DFT results

compound & space group & measured & method & volume [Å³ per atom] \\
\hline
Dy3Ga5O12 & Ia-3d & volume 11.65 Å³/atom (300 K, diffraction) & revPBE+D3 & 12 \\
orthorhombic silver tungstate & Pnn2 & - & PBE+U & 14 \\
cubic Laves phase yttrium dialuminide & - & - & DFT-r2SCAN & 20 \\
palladium cobaltate delafossite & - & - & AM05 & 10 \\
hexagonal PrNi$_{5}$ & P6/mmm & volume 14.12 Å³/atom (diffraction) & rVV10 & 15 \\
AgCd2GaS4 & Pmn21 & volume 23.30 Å³/atom (293 K, diffraction) & DFT-r2SCAN & 23 \\
ZnCr2O4 & Fd-3m & volume 10.32 Å³/atom (298 K, diffraction) & RPBE & 11 \\
rutile-type nickel fluoride & - & volume 11.11 Å³/atom (diffraction) & r²SCANh & 11 \\